{"formula": "Ir4YMg", "sg": "F-43m", "xc": "PET-MAD-S 1.6 (machine-learned potential)", "bulk modulus [GPa]": 200}
{"formula": "gadolinium oxide bromide", "sg": "P4/nmm", "xc": "SevenNet-0 (machine-learned potential)", "remark": "without LO-TO splitting", "top optical phonon [cm⁻¹]": 582}
{"formula": "ZnIrBa2N", "sg": "P4/mmm", "xc": "N12", "volume [Å³ per atom]": 25}
{"formula": "RbK2P", "sg": "Fm-3m", "xc": "DFT-LDA", "remark": "doubtful", "hole mass (harmonic mean over directions) [m_e]": 0.979}
{"formula": "RbTaF6", "sg": "Fm-3m", "case": "+1% uniaxial strain along [111]", "xc": "vdW-DF-C09", "energy relative to the unstrained cell [meV/atom]": -0.042, "uniaxial stress, positive in tension [GPa]": -0.021}
{"formula": "GaIn2TeSe2", "sg": "P3m1", "case": "-1.6% uniaxial deformation along [11-20]", "xc": "r2SCAN+D3(BJ)", "lattice constant a [Å]": 4.034, "lattice constant c [Å]": 25.44, "density [g/cm³]": 5.473, "mean distance to the nearest neighbour [Å]": 2.625, "shortest distance from In to its first shell of neighbours [Å]": 2.596, "longest distance from In to its first shell of neighbours [Å]": 2.786}
{"formula": "AlZnSiN3", "sg": "P2_1", "xc": "G0W0+BSE", "refractive index at 589 nm with excitons": 2.142}
{"formula": "PtLuP", "sg": "Amm2", "xc": "HSE06 hybrid DFT", "density of states within about 0.4 eV of the Fermi level [states/eV per atom]": 0.286}
{"formula": "Ba2AuAs", "sg": "Fm-3m", "xc": "DFT (PBEsol)", "remark": "without LO-TO splitting", "top optical phonon [cm⁻¹]": 107}
{"formula": "GeAsSe", "sg": "Pnna", "case": "under biaxial strain of -1.5% in the (001) plane", "xc": "r2SCAN+D3(BJ)", "remark": "without LO-TO splitting", "top optical phonon [cm⁻¹]": 331}
{"formula": "InPt2Ba", "sg": "R-3m", "xc": "MS1", "density of states within about 0.2 eV of the Fermi level [states/eV per atom]": 0.388, "mean Fermi velocity [10⁵ m/s]": 5.655}
{"formula": "C2F6O3", "sg": "P-1", "xc": "rVV10", "calculated smallest direct gap [eV]": 4.341}
{"formula": "Al4PAs3", "sg": "P-4m2", "case": "+3% biaxial strain in the (001) plane", "xc": "PET-MAD-S 1.6+D3(BJ) (machine-learned potential)", "energy relative to the unstrained cell [meV/atom]": 12.90, "mean in-plane stress, positive in tension [GPa]": 3.077}
{"formula": "zirconium orthogermanate", "sg": "Cmmm", "case": "-0.75% uniaxial deformation along [100]", "xc": "r2SCAN meta-GGA", "energy relative to the unstrained cell [meV/atom]": 0.800, "uniaxial stress, positive in tension [GPa]": -2.709}
{"formula": "Sn4CuAg", "sg": "P4/mmm", "xc": "DFT (PBEsol)", "energy of formation [eV per atom]": 0.0}
{"formula": "Rb2P3N3", "sg": "Fmmm", "xc": "HSE06 hybrid DFT", "remark": "doubtful: it includes the strain energy of another functional's geometry", "energy of mixing from RbN3 and RbP3 in the I4/mcm structure [meV/atom]": 163.8}
{"formula": "HfSeH2", "sg": "Pmn21", "case": "+1% uniaxial strain along [100]", "xc": "HSE06 hybrid DFT", "volume [Å³ per atom]": 12}
{"formula": "SnMo2S5Se", "sg": "Cm", "case": "-3% biaxial strain in the (001) plane, other dimensions held", "xc": "rVV10", "lowest optical phonon at the zone centre (negative if imaginary) [cm⁻¹]": 76.85}
{"formula": "AgAu3Cs4", "sg": "Pmm2", "xc": "rev-vdW-DF2", "volume [Å³ per atom]": 41}
{"formula": "WNbTa4", "sg": "Amm2", "xc": "DFT (PBEsol)", "bulk modulus [GPa]": 218}
{"formula": "SnAuIn", "sg": "F-43m", "xc": "PET-OMat-S (machine-learned potential)", "remark": "without LO-TO splitting", "top optical phonon [cm⁻¹]": 104}
{"formula": "sodium tetrafluoridobromate(III)", "sg": "I-4", "xc": "DFT (PBEsol)", "remark": "doubtful", "calculated band gap [eV]": 3.4}
{"formula": "Zn3BeS4", "sg": "R3m", "case": "+0.8% uniaxial deformation along [1-100]", "xc": "DFT (PBEsol)", "calculated smallest direct gap [eV]": 2.508}
{"formula": "MgZn3Se2Te2", "sg": "P3m1", "case": "at 4 GPa", "xc": "HSE06 hybrid DFT", "lowest optical phonon at the zone centre (negative if imaginary) [cm⁻¹]": 25.20}
{"formula": "NbLaSrBaO6", "sg": "Cm", "xc": "r2SCAN meta-GGA", "density [g/cm³]": 5.854, "mean distance to the nearest neighbour [Å]": 2.158, "lattice constant a [Å]": 10.36, "lattice constant b [Å]": 6.039, "lattice constant c [Å]": 6.096, "β of the conventional cell [°]": 124.7}
{"formula": "C15 HfV2", "sg": "Fd-3m", "xc": "HSE06 hybrid DFT", "volume [Å³ per atom]": 16, "observed": "volume = 16.54 Å³/atom (diffraction)"}
{"formula": "Zn2AgAu2Ca", "sg": "P-3m1", "xc": "BEEF-vdW", "bulk modulus [GPa]": 58}
{"formula": "SnK4GeSe2Te2", "sg": "Pm", "xc": "DFT (PBEsol)", "energy of formation [eV per atom]": -0.8}
{"formula": "Pt2Zr", "sg": "Immm", "xc": "r2SCAN meta-GGA", "remark": "without LO-TO splitting", "top optical phonon [cm⁻¹]": 163}
{"formula": "dibarium germanate", "sg": "I4/mmm", "xc": "RS-DDH", "calculated smallest direct gap [eV]": 5.231}
{"formula": "Ca2NaKI2Br4", "sg": "Amm2", "xc": "DFT-LDA", "volume [Å³ per atom]": 31}
{"formula": "AgGeSeS2", "sg": "C2/m", "case": "under biaxial strain of +3% in the (001) plane", "xc": "rVV10", "density of states within about 0.2 eV of the Fermi level [states/eV per atom]": 0.599, "energy relative to the unstrained cell [meV/atom]": 5.834, "mean in-plane stress, positive in tension [GPa]": 1.295}